Simulation summary

crystal  space group  system  theory  remark  result  expt.
Ge1 Sn2 Te3  P3m1  temperature: 600, bands: hse06, carriers: electrons, doping: 19  perturbation theory (r2SCAN)  -  electronic permittivity, as AMSET was given it 42.2  -
BaBi2O4  C2/c  -  r2SCAN+rVV10  -  density 7.08 g/cm³; energy above competing phases 40 meV/atom; cohesive energy 4.51 eV/atom  -
C1 O1 Zr2  R3̄m  -  DFT (r2SCAN)  -  formation energy -1.97 eV per atom  -
Nb1 Sn1  P6/mmm  spin-orbit: if heavy  Ziman's formula (on r2SCAN's electron-phonon coupling, with PBEsol's spin-orbit correction)  -  rise of the phonon-limited resistivity with temperature at 300 K in r2SCAN, with any correction for spin-orbit coupling 0.366 % per K  -
Co4 Ge2 Mn1 Ti1  I4₁/amd  -  phonons alone in PBEsol, with the spins held in order, at 300 K  -  phonon-limited resistivity at 300 K 47.92 μΩ cm; phonon-limited mean free path of electrons at 300 K 8.2 nm  -
K1 Li1 Lu2 O4  R3m  compare: mixture  RPBE against the same mixture relaxed again  -  energy in RPBE above the mixture of its competing phases 31 meV per atom  -
orthorhombic CaNbO₃  -  -  DFT (r2SCAN)  -  formation energy -3.06 eV per atom  -
Ta3 Ti1  R3m  -  isotropic Eliashberg theory in PBEsol, with spin-orbit coupling  -  superconducting temperature by isotropic Eliashberg theory, with spin-orbit coupling 9.7 K  -
Cr1 O8 Rb1 Ti1 V2  Cm  temperature: 300  Boltzmann equation in r2SCAN+U  without scattering by spins  mean lattice thermal conductivity at 300 K by the Boltzmann equation in r2SCAN+U 8.17 W/(m K); lattice thermal conductivity in r2SCAN+U at 300 K in the worst direction 4.51 W/(m K); ratio of the lattice thermal conductivity in r2SCAN+U at 300 K in the best direction to that in the worst 3.3  -
Cu1 Na1 O2  C2/m  temperature: 300  Boltzmann equation in the hybrid HSE06  -  mean lattice thermal conductivity at 300 K by the Boltzmann equation in HSE06 17.07 W/(m K); lattice thermal conductivity in HSE06 at 300 K in the worst direction 4.09 W/(m K); ratio of the lattice thermal conductivity in HSE06 at 300 K in the best direction to that in the worst 9.6; mean width of the phonons, as a share of their frequency, in HSE06 at 300 K 2.1 %; share of the lattice thermal conductivity that is tunnelling between modes at 300 K by the Boltzmann equation in HSE06 1.58 %  -
rhombohedral V₂O₃  -  double counting: following, bands: r2scan, kelvin: 600  r2SCAN+DMFT at 600 K, paramagnetic, with an assumed rate for phonons  -  resistivity at 600 K by DMFT 355 μΩ cm  -
double perovskite La₂MgHfO₆  -  -  hybrid DFT (HSE06)  -  calculated band gap 6.19 eV  -
Bi1 Fe2 Gd1 O6  Pmn2₁  -  DFT (r2SCAN)  -  bulk modulus 183 GPa  -
ordered SnAs₀.₂₅P₀.₇₅  R3̄  -  r2SCAN+rVV10  -  volume 27.9 Å³ per atom  -
Ba1 Sb2 Sc1  P2₁/c  (210) surface  r2SCAN+rVV10  -  work function 3.90 eV  -
Ga2 S1  P6₃/mmc  -  r2SCAN+rVV10  -  net magnetic moment 0.00 μB per atom  -
RbScTiV2O8  Cm  -  r2SCAN+U  -  shear modulus 55 GPa; Young's modulus 147 GPa  -
Ag1 Al2 Ga2  I4/mmm  -  a learned potential, harmonic, on a structure that the potential relaxed and DFT didn't  -  lowest optical phonon at Γ (negative if imaginary) by a learned potential 28 cm⁻¹; highest phonon at Γ without the LO shift by a learned potential 286 cm⁻¹; lowest phonon among the waves that double the cell (negative if imaginary) by a learned potential -4 cm⁻¹; top of the phonon spectrum by a learned potential 294 cm⁻¹  -
Ga2 Ge1 N4 Zn1  I4̄  -  DD-RSH-CAM with spin-orbit coupling  -  calculated band gap 3.29 eV  Ga2 Ge1 N4 Zn1 (alloy, P63mc): band gap = 3.02 eV
Cd1 Cu1 O6 Pt1 Ti1  P222₁  -  r2SCAN+rVV10  -  largest atomic moment 0.59 μB; magnetisation 0.00 T; lead of parallel spins over the best other order -11 meV per magnetic atom  -
Hf3 Li1 S6  P3̄m1  -  r2SCAN+rVV10  -  bulk modulus 46 GPa  -
Pt1 Te1  R3̄m  -  r2SCAN+D4  -  volume 24.4 Å³ per atom  volume = 22.65 Å³/atom (diffraction)
Al3 B4 W4  Immm  -  r2SCAN+rVV10, with independent particles  -  film's extinction coefficient k at 193 nm 2.70; film's refractive index n at 193 nm 1.97; thickness for an optical density of 3 at 193 nm 39 nm  -
SrTcO3  Imma  -  DFT (r2SCAN)  -  largest atomic moment 1.49 μB; magnetisation 0.00 T; lead of parallel spins over the best other order -360 meV per magnetic atom  SrTcO3 (orthorhombic perovskite, Pnma): ordered moment = 2.13 μB (for Tc, 4 K)
Al2 O4 Pt5  R3m  -  r2SCAN, intrinsic part, bands filled at 300 K  -  spin Hall conductivity in r2SCAN with the spin along its own flow 655 ħ/e S/cm; spin Hall conductivity in r2SCAN 556 ħ/e S/cm  -
Ba7 Hf4 Hg2 O21 Zn4  I4̄m2  -  DFT (r2SCAN)  -  bulk modulus 86 GPa  -
NiCu3Ga4Al4  P-43m  -  DFT (PBEsol)  -  volume 15.3 Å³ per atom  -
Hg1 S2 Tl2  Pnnm  -  hybrid DFT (HSE06)  -  calculated band gap 1.59 eV  -
Bi1 Rh3 Sn2  P6̄2m  -  DFT (r2SCAN)  -  formation energy -0.39 eV per atom  -
Ca2 Mo1 Nb1 O6  P2₁/c  -  r2SCAN+U  -  density 4.95 g/cm³; energy above competing phases -33 meV/atom  -
Al3 Cr3 Cu2 Mn2 Si8  P4/mmm  -  DFT (r2SCAN)  -  volume 11.9 Å³ per atom  -
As2 Pd1  Pnnm  -  DFT (r2SCAN)  -  net magnetic moment 0.00 μB per atom  -